DFT results

VMo3S2Se6 (P3m1, No. 156) by r2SCAN+D3(BJ) => largest spin moment on one atom 1.061 μB
MnHgCl2 (C2/m, No. 12) by HISS => largest spin moment on one atom 4.650 μB
VPd2Al (Fm-3m) by AM05 (remark: not the ground state) => largest spin moment on one atom 1.434 μB
ruthenium(III) bromide (C2/m, No. 12) by DFT (LDA) => largest spin moment on one atom 0.762 μB [measured: RuBr3 (BiI3-type honeycomb, R-3): ordered moment 0.74 μB (for Ru, 3 K, neutron powder diffraction)]
CsNa2CeCl6 (R3, No. 146) by hybrid DFT (HSE06) => largest spin moment on one atom 0.985 μB
Ba2LaRuO6 (R-3, No. 148) by r2SCAN+SOC (remark: not the ground state) => largest spin moment on one atom 2.079 μB, largest orbital moment on one atom, in size 0.024 μB [measured: Ba2LaRuO6 (P-1): ordered moment 1.96 μB (powder, for Ru, neutron diffraction)]
hexagonal InFeO3 (P63/mmc, No. 194), at 3 GPa by DFT (r2SCAN) (remark: not the ground state) => largest spin moment on one atom 3.992 μB
KCoO2 (P4/nmm, No. 129), -2% biaxial strain in the (001) plane by hybrid DFT (HSE06) (remark: not the ground state) => largest spin moment on one atom 2.935 μB, energy relative to the unstrained cell 6.966 meV/atom, mean in-plane stress, positive in tension -3.884 GPa
CoMnCr4Se8 (F-43m) by mBEEF (remark: not the ground state) => largest spin moment on one atom 4.370 μB
K2MoOF5 (I4mm) by DFT (r2SCAN) => largest spin moment on one atom 0.531 μB
CrNiF6 (R-3, No. 148) by DFT (LDA) => largest spin moment on one atom 1.885 μB
CaRuO4 (I41/a), +1% biaxial strain in the (001) plane, other dimensions held by DFT-PBEsol => largest spin moment on one atom 0.796 μB, energy relative to the unstrained cell 1.608 meV/atom, mean in-plane stress, positive in tension 1.975 GPa
Ca2LaFeO6 (Fm-3m, No. 225) by DFT (r2SCAN) (remark: not the ground state) => largest spin moment on one atom 2.555 μB
MgFe2O3 (C2/m, No. 12), at 1.5 GPa by r2SCAN+rVV10 (remark: not the ground state) => largest spin moment on one atom 3.484 μB
CuSiSO2 (Pmc21), at 1 GPa by rVV10 (remark: doubtful: the k-mesh, or the interpolation on it, may be too coarse) => largest spin moment on one atom 0.233 μB
Sr2IrRuFe2Si4 (C222) by DFT-PBEsol (remark: doubtful) => largest spin moment on one atom 0.254 μB
Cu2MnZrS4 (Fmm2, No. 42) by PBEsol+U => largest spin moment on one atom 4.398 μB
VSn2I6 (C2/m, No. 12) by DFT (r2SCAN) => largest spin moment on one atom 2.659 μB
MnCr2Se4 (P-1, No. 2), -3% biaxial strain in the (001) plane by WC => largest spin moment on one atom 3.700 μB
ZnRh2 (Fd-3m, No. 227), on the lattice of MgRh2 by DFT-PBEsol => largest spin moment on one atom 0.000 μB
iron palladium (Fddd, No. 70) by hybrid DFT (HSE06) => largest spin moment on one atom 3.527 μB [measured: FePd (P4/mmm): ordered moment 2.9 μB (for Fe, neutron diffraction)]
RbMoF6 (R-3, No. 148) by hybrid DFT (HSE06) => largest spin moment on one atom 0.614 μB
BiFeB2O6 (R-3, No. 148), on the lattice of YFeB2O6 by r2SCAN+rVV10 => largest spin moment on one atom 4.091 μB
MgCr2SnO6 (R3, No. 146) by AM05 => largest spin moment on one atom 2.884 μB
RhO2F6 (P-1, No. 2), at 8 GPa by PBEsol+SOC => largest spin moment on one atom 0.433 μB, largest orbital moment on one atom, in size 0.065 μB
ZrVI6 (P-31m, No. 162), at 4 GPa by r2SCAN+D3(BJ) (remark: not the ground state) => largest spin moment on one atom 2.579 μB
BaNiZnF6 (P312, No. 149) by M05-2X => largest spin moment on one atom 1.829 μB
LiCo2GaSe4 (I-42m, No. 121) by WC => largest spin moment on one atom 2.183 μB
orthorhombic CuGeO3 (Pmma), -0.5% biaxial strain in the (001) plane by HSE06+D3(BJ) (remark: not the ground state) => largest spin moment on one atom 0.775 μB, energy relative to the unstrained cell 0.352 meV/atom, mean in-plane stress, positive in tension -0.976 GPa
YVOSe2 (C2/m, No. 12), at 5 GPa by HISS => largest spin moment on one atom 1.909 μB
Ba2CrSbO6 (Fm-3m, No. 225), +0.75% biaxial strain in the (111) plane by DFT (r2SCAN) => largest spin moment on one atom 2.589 μB, energy relative to the unstrained cell 1.632 meV/atom, mean in-plane stress, positive in tension 2.620 GPa
NaMnCl3 (R-3), +3% biaxial strain in the (11-20) plane by r2SCAN+rVV10 => largest spin moment on one atom 4.584 μB